Simulation summary

Cs2AuGaCl6 (Pmn21), at 4 GPa
functional: HSE06@PBE
computed E_gap: 2.21 eV

ordered Ta₀.₅Nb₀.₅N (P6̄), under biaxial strain of +3% in the (0001) plane
functional: PW91
computed E_gap: 0.00 eV

CaCl2 (P42/mnm)
functional: HSE06@PBE
computed E_gap: 7.00 eV
experimental value: CaCl2 (Pnnm): band gap 10.5 eV (single crystal, XPS and quantum yield)

Sn₂PtS₅Se (P3m1)
functional: r²SCAN+rVV10
computed E_gap: 0.67 eV

KScBr4 (Cmmm), +4.5% shear strain between [001] and [100]
functional: DFT-PBE
computed E_gap: 2.40 eV

ordered Sc₀.₅Al₀.₅N (P3m1), uniaxial strain ∥ [112̄0]: +1.2%
functional: vdW-DF2
computed E_gap: 3.12 eV

WIrO₄ (Cmmm)
functional: DFT-PBE
computed E_gap: 0.00 eV

vacancy-ordered double perovskite Rb₂SnCl₆
functional: DFT-PBEsol
computed E_gap: 2.44 eV
experimental value: optical gap 4.42 eV (powder, diffuse reflectance)